First-principles data

## GaAl2Bi3 [Pmn21], on the lattice of GaAl2Sb3
B1WC results
calculated VBM–CBM gap: 0.45 eV

## NbAl [No. 8]
r2SCAN+rVV10 results
DOS within ~0.2 eV of E_F: 0.536 states/eV per atom

## Ca2PdO4 [Cmmm]
CAM-B3LYP results
calculated smallest direct gap: 6.184 eV

## Na2CsNbO4 [No. 121], -1% biaxial strain in the (001) plane
PBEsol results
V/N: 17.5 Å^3/atom

## ordered Mg0.4Zn0.6Se0.6Te0.2S0.2 [No. 8]
PBEsol results
E_f: -0.82 eV per atom

## L12 Pt3In [No. 221]
optB88-vdW results
V/N: 16.8 Å^3/atom
experiment: volume = 15.86 Å³/atom (diffraction)

## GeSc2Te4 [No. 166], +1.5% biaxial strain in the (0001) plane
LDA results
remark: without LO-TO splitting
highest-frequency Γ mode without LO–TO splitting: 241 cm-1

## TiVMoCu [No. 216]
PBEsol results
V/N: 13.9 Å^3/atom

## Ag [Fm-3m], +2% uniaxial strain along [110]
TPSS results
DOS within ~0.2 eV of E_F: 0.269 states/eV per atom
⟨v_F⟩: 14.09 10⁵ m/s
direction-averaged Drude plasma frequency: 9.081 eV
(ρλ)_avg over directions: 8.567 10⁻¹⁶ Ω m²
experiment: unstrained Ag (Fm-3m): plasma energy = 9.2 eV (Drude fit with constant interband permittivity)

## ordered Mg0.5Cd0.25Zn0.25S [No. 111]
r2SCAN results
E_f: -1.28 eV per atom

## HfTi4MoN6 [P4/mmm]
r2SCAN results
V/N: 10.0 Å^3/atom

## ZnI2 [P-3m1]
HSE06+D3 results
V/N: 33.0 Å^3/atom

## ordered BaGa0.5Al0.5 [No. 160], +3% biaxial strain in the (0001) plane
PET-OMat-S (machine-learned potential) results
lowest zone-center optical phonon frequency (negative if imaginary): 42.36 cm-1

## Ta2HfAsP2 [Amm2], on the lattice of Ta2NbAsP2
PBEsol results
electron-phonon mass enhancement parameter λ: 0.422
electron mean free path λ (300 K): 3.664 nm

## β-Cr2N
PBEsol results
E_f: -0.54 eV per atom
experiment: formation enthalpy = -30 kcal/mol, or -0.434 eV/atom (298.15 K)

## SrCa2As2 [No. 164], +2.4% biaxial strain in the (0001) plane, other dimensions held
mBEEF results
E(ε) − E(0): 10.35 meV/atom
mean biaxial stress (tension positive): 2.111 GPa

## SrGa2O4 [Fd-3m]
r2SCAN results
V/N: 12.6 Å^3/atom
experiment: SrGa2O4 (P21/c): volume = 14.42 Å³/atom (diffraction)

## YLu3B4 [Cm]
PET-OMAD-S (machine-learned potential) results
Hill-averaged shear modulus G_H: 43.47 GPa
E_VRH: 111.7 GPa
ω_max(Γ) of the simulation cell: 937.2 cm-1
ΔH_mix relative to YB (Cmcm) and LuB (Cmcm): 24.03 meV/atom
ν_VRH: 0.284
polycrystalline longitudinal sound velocity: 4.124 km/s

## TiZn2 [P-3m1]
vdW-DF3-opt2 results
E_f: -0.15 eV per atom

## Sn3HgS4 [No. 65]
PET-OMat-S (machine-learned potential) results
E_f: -0.31 eV per atom

## HfPdCu4 [F-43m]
PET-OMat-S (machine-learned potential) results
E_f: -0.31 eV per atom

## ordered Zr0.5Ti1.5AgCu [No. 107]
RPA@r2SCAN results
ΔH_mix relative to Ti2AgCu (P4mm) and Zr2AgCu (P4mm): 16.62 meV/atom

## ScTe [P63/mmc]
HSE06 results
remark: without LO-TO splitting
highest-frequency Γ mode without LO–TO splitting: 225 cm-1

## Au2Al2Se3S [P1]
r2SCAN results
E_f: -0.66 eV per atom